Simulation summary

Compound & Symmetry & System & Method & Remark & Computed bandgap energy [eV] & lab value \\
\hline
zinc-blende magnesium telluride & - & (110)-plane biaxial strain: +0.5% & GW (G0W0 from PBE) & - & 3.64 & unstrained MgTe (F-43m): band gap = 3.5 eV (quoted in the Experimental column of Table 1) \\
trigonal Sn$_{2}$TiS$_{6}$ & P$\bar{3}$1m & - & rev-vdW-DF2 & - & 0.00 & - \\
Pb2HfZrO6 & P4/mmm & - & HSE06 hybrid DFT & - & 3.53 & - \\
MgLaPd & C2/m & at 2 GPa & r2SCAN meta-GGA & - & 0.00 & - \\
rhombohedral In$_{2}$Ta$_{3}$Se$_{6}$ & R32 & - & HSE06 hybrid DFT & - & 0.00 & - \\
MnFeNi2 & Pmmm & +1.5% uniaxial strain along [001] & DFT (PBEsol) & not the ground state & 0.00 & - \\
SnPt2MoSe8 & P2/m & - & r2SCAN meta-GGA & - & 0.00 & - \\
monoclinic GaMg & C2/m & +1.6% [001] uniaxial strain & HSE06 hybrid DFT & - & 0.00 & - \\
rhombohedral SnSe$_{2}$ (tin(IV) selenide) & R$\bar{3}$m & +2% [11$\bar{2}$0] uniaxial strain & rMS-RPBEl & - & 0.59 & unstrained SnSe2 (1T layered hexagonal (trigonal), P-3m1): band gap = 1.0 eV (optical absorption) \\
orthorhombic AlRh$_{2}$Nd$_{2}$ & Immm & at 5 gigapascals & DFT (PBEsol) & - & 0.00 & - \\
tetragonal NbTiN & P4/nmm & using the ZrNbN cell parameters & DFT-LDA & - & 0.00 & - \\
4H-gallium(II) selenide & - & -1.2% [1$\bar{1}$00] uniaxial strain & rev-vdW-DF2 & - & 0.79 & GaSe (P63mc): band gap = 3.0 eV (film, 2 layers, 77 K, scanning tunnelling spectroscopy) \\
Sn3S5Te & P3m1 & - & r²SCAN+rVV10 & - & 0.00 & - \\
inverse Heusler CoMn$_{2}$Ge & F$\bar{4}$3m & (001)-plane biaxial strain: -0.75% & r2SCAN meta-GGA & - & 0.00 & - \\
orthorhombic B$_{3}$P$_{2}$As & Pmm2 & at 8 gigapascals & evGW@r²SCAN & - & 1.93 & - \\
tetragonal Ga$_{2}$IrNb$_{5}$ & I4/mmm & - & r2SCAN meta-GGA & - & 0.00 & - \\
tetragonal Ni$_{3}$Fe & P4/mmm & using the FePt$_{3}$ cell parameters & r2SCAN meta-GGA & doubtful & 0.00 & - \\
Li2SrGeS3Se & Cm & on the lattice of Li2BaGeS3Se & DFT-LDA & - & 1.89 & - \\
orthorhombic W$_{5}$Ti$_{2}$ & Fmmm & (001)-plane biaxial strain: -0.75% & DFT (PBEsol) & - & 0.00 & - \\
rhombohedral Ta$_{3}$ZrO$_{6}$ & R$\bar{3}$ & - & GW (G0W0 from PBEsol) & - & 1.95 & - \\
FeSi2 & Cmce & +3% biaxial strain in the (100) plane, other dimensions held & r2SCAN meta-GGA & - & 0.80 & unstrained FeSi2 (orthorhombic β, Cmce): band gap = 0.85 eV (298 K, direct) \\
rhombohedral Te$_{2}$Se & R3m & (0001)-plane biaxial strain: -1.2% & GW (G0W0 from r²SCAN) & - & 0.81 & - \\
CoAu2SnIn & P3m1 & no spin & r2SCAN meta-GGA & - & 0.00 & - \\
triclinic C$_{6}$H$_{16}$O$_{14}$ & P$\bar{1}$ & at 4 gigapascals & rVV10 & - & 5.02 & - \\
trigonal Y$_{4}$In$_{3}$BN$_{8}$ & P3m1 & - & HSE06 hybrid DFT & - & 0.95 & - \\
orthorhombic SnNi$_{5}$As$_{2}$ & Immm & - & r²SCAN+rVV10 & - & 0.00 & - \\
ErFeC2 & Amm2 & - & HSE03 & - & 0.00 & - \\
TiMoSe4 & Cmm2 & - & HSE06 hybrid DFT & - & 0.00 & - \\
K2NiH4 & I4/mmm & +2.25% shear strain between [001] and [100] & HSE06 hybrid DFT & - & 3.15 & - \\
trigonal MoW$_{3}$S$_{6}$Se$_{2}$ & P3m1 & - & HSEsol & - & 0.84 & - \\
Sc2CuAgTe4 & Ima2 & - & HSE06 hybrid DFT & - & 1.11 & - \\
rhombohedral Co$_{6}$W$_{7}$ & R$\bar{3}$m & (10$\bar{1}$0)-plane biaxial strain: +1.2% & HSEsol & - & 0.00 & - \\